Formula, Space group, System, Theory, Remark, Result, measured
Ca2MgAg4Zn3, P-4m2, -, DFT (PBEsol), -, lowest optical phonon at the zone centre (negative if imaginary) 49.47 cm⁻¹, -
orthorhombic beryllium silicon nitride, -, -0.8% uniaxial deformation along [010], PET-OMAD-S (machine-learned potential), -, volume 8.3 Å³ per atom, unstrained BeSiN2 (Pna21): volume = 8.36 Å³/atom (diffraction)
ZrC12, Fm-3m, on the lattice of ZrB12, r2SCAN meta-GGA, -, density of states within about 0.4 eV of the Fermi level 0.476 states/eV per atom, -
MgCu2F12, "P-4m2, #115", pressure: 0.5 GPa, PBE0, -, calculated band gap 2.31 eV, -
Cd3Mg2S3Te2, I-4m2, -, r2SCAN meta-GGA, -, elastic constant C33 57.52 GPa; elastic constant C44 22.61 GPa; Poisson's ratio (Hill average) 0.355; longitudinal speed of sound in a polycrystal 4.065 km/s; transverse speed of sound in a polycrystal 1.927 km/s; elastic Debye temperature 212.3 K, -
CoPd5, R32, at 6 GPa, DFT-LDA, -, density of states within about 0.2 eV of the Fermi level 1.325 states/eV per atom; spin polarisation near the Fermi level -56.67 %; largest spin moment on one atom 2.043 μB, -
SnGeO4, "Cmmm, #65", -, DFT-LDA, -, volume 10.5 Å³ per atom, -
UMo2, "Cmcm, #63", -, r2SCAN meta-GGA, -, formation energy 0.33 eV per atom, -
Y3RuSn3Ge2, "P-62m, #189", -, r²SCAN+SOC, -, formation energy -0.68 eV per atom, -
Co3PtCu, R3m, at 2.5 GPa, PBEsol+DMFT, -, largest lasting moment of a d shell in the paramagnet 1.307 μB; largest instantaneous moment of a d shell 1.784 μB; mass enhancement of the quasiparticles 3.047, -
Sn3SeTe2, "I4/mmm, #139", pressure: 3 GPa, DFT (PBEsol), -, volume 28.0 Å³ per atom, -
ZnO (zinc(II) oxide), "F-43m, #216", -, DFT (PBEsol), -, lattice constant a 4.551 Å; density 5.734 g/cm³; mean distance to the nearest neighbour 1.971 Å; shortest distance from O to its first shell of neighbours 1.971 Å; longest distance from O to its first shell of neighbours 1.971 Å, a = 4.463 Å (zinc blende); ZnO (P63mc): density = 5.61 g/cm³ (theoretical density)
Si13C, "Imm2, #44", pressure: 10 GPa, r2SCAN meta-GGA, -, lattice constant a 3.621 Å; lattice constant b 25.68 Å; lattice constant c 5.128 Å; density 2.627 g/cm³; mean distance to the nearest neighbour 2.170 Å; shortest distance from Si to its first shell of neighbours 1.889 Å, -
AlGeTaO6, P42nm, -, DFT (PBEsol), -, static dielectric constant 20.3, -
CdZn3S2Te2, "R3m, #160", -, PET-MAD-S 1.6 (machine-learned potential), -, volume 25.3 Å³ per atom, -
orthorhombic silicon disulfide, "Ibam, #72", -4.5% equibiaxial strain in (010), TASK, -, onset of strong absorption (10 per μm) 5.399 eV; reflectance at 589 nm 11.03 %; refractive index at 589 nm 1.995; extinction coefficient at 589 nm 0.000; refractive index at 193 nm 2.609; extinction coefficient at 193 nm 0.232, -
cubic LaAlO3, Pm-3m, -, DFT (PBEsol), -, volume 10.8 Å³ per atom, volume = 11.11 Å³/atom (diffraction)
BaGe3O4, "P-62c, #190", +1.6% equibiaxial strain in (10-10), r2SCAN meta-GGA, -, volume 17.2 Å³ per atom, -
Ni3Ag2IrCu9, Cm, -, DFT (PBEsol), -, density 10.48 g/cm³; mean distance to the nearest neighbour 2.499 Å; lattice constant a 4.534 Å; lattice constant b 7.859 Å; lattice constant c 10.39 Å; β of the conventional cell 98.35 °, -
Ba2Pd3O5, "Cmmm, #65", -, DFT (PBEsol), -, density of states within about 0.2 eV of the Fermi level 0.610 states/eV per atom, -
FrKNaBi, P-3m1, -, HSE06 hybrid DFT, -, density 4.459 g/cm³; mean distance to the nearest neighbour 3.607 Å; lattice constant a 5.789 Å; lattice constant c 12.68 Å; mean distance from the Bi site to its 10 nearest neighbours 3.720 Å, -
Ir3Te4, R-3m, -, BLYP, -, density of states within about 0.2 eV of the Fermi level 0.952 states/eV per atom, -
Ag2ZnCl4, "Aem2, #39", -, vdW-DF2, doubtful, hole mass (harmonic mean over directions) 2.565 m_e, -
Ga4PBi3, "P-43m, #215", -, r2SCAN meta-GGA, -, formation energy -0.07 eV per atom, -
BaCo2Cl6, "P-31m, #162", -, HSE12, -, largest spin moment on one atom 2.703 μB, -
SrY4Te5, "R-3m, #166", -, r2SCAN meta-GGA, -, volume 30.7 Å³ per atom, -
ZnIn2GeAs4, "I-42m, #121", -, PET-OMat-S (machine-learned potential), -, formation energy -0.17 eV per atom, -
Fe3Cu, "Fm-3m, #225", -, DFT (PBEsol), -, density of states within about 0.4 eV of the Fermi level 0.983 states/eV per atom; spin polarisation near the Fermi level -35.14 %; largest spin moment on one atom 2.508 μB, -
CoAg6Al, "P4/mmm, #123", -, EAM (force field), -, volume 16.2 Å³ per atom, -
CdIr2Ga2, "P4/mbm, #127", -, r2SCAN meta-GGA, -, density 13.68 g/cm³; mean distance to the nearest neighbour 2.620 Å; lattice constant a 7.336 Å; lattice constant c 2.871 Å; mean distance from the Cd site to its 14 nearest neighbours 3.003 Å, -
Ba4CaO5, "I4/m, #87", -, SCAN+rVV10, -, calculated band gap 2.48 eV, -
Ti2FeCoNi2GaAl, Pmm2, -, r2SCAN meta-GGA, -, formation energy -0.53 eV per atom, -